DFT results

According to HSEsol, Ge₃Si₄Sn (No. 8) ((001) plane strained biaxially by -2%) has a strain energy Es of 8.589 meV atom⁻¹ and a mean in-plane stress σ∥ (positive = tensile) of -3.066 GPa.
At the DD-r2SCANH level, Ba2LuAgO4 (P4/mmm) shows a calculated minimum vertical band gap of 3.960 eV.
At the DFT-PBEsol level, Ag₂SeSiTe₂ (No. 36) shows a cell volume per atom of 27 Å^3/atom.
According to DFT-PBEsol, TaMo2CrN2 (P4mm) has a magnetic moment of 0.3 μB per atom.
According to BLYP, AlIn₃Sr₂ (No. 8) has a density of states N(E) averaged over approximately EF ± 0.2 eV of 0.341 states/eV per atom.
According to HSEsol, Al₂Ca₂In (No. 71) has a cell volume per atom of 26 Å^3/atom.
According to OFR2, Ca₂Se₃Sn (No. 164) has a ΔHf of -1.5 eV per atom.
According to LDA+SOC, BaPt₂Y (No. 123) has a calculated VBM–CBM gap of 0.0 eV.
According to DFT-HSE06, Ba₃MoO₆ (No. 12) (+2% biaxial strain in (010), no Poisson relaxation) has a calculated VBM–CBM gap of 3.3 eV.
According to rVV10, uzonite (As₄S₅) has a cell volume per atom of 25 Å^3/atom. In the lab, it shows a volume of 25.17 Å³/atom (diffraction).
At the DFT-HSE06 level, Ni₄ScSr₂YZn₂ (No. 21) shows a bulk modulus B0 of 64 GPa.
At the DFT-PBEsol level, Ir₂Rh (No. 139) (constrained to the RhCu₂ lattice) shows a room-temperature resistivity of 3 μΩ-cm.
At the DFT-HSE06 level, N₃ScW (No. 6) shows a CBM effective mass of 0.30 mₑ.
According to DFT-HSE06, C₃W₂Zr₂ (No. 44) (remark: doubtful: it includes the strain energy of another functional's geometry) has a ΔHf of -0.4 eV per atom.
At the DFT-HSE06 level, Ge₂SiSn₅ (No. 35) ((001) plane strained biaxially by -1.5%) shows a cell volume per atom of 31 Å^3/atom.
According to optB86b-vdW, Hf₂Se₆Ti (No. 148) (remark: doubtful: it includes the strain energy of another functional's geometry) has a ΔHf of -1.3 eV per atom.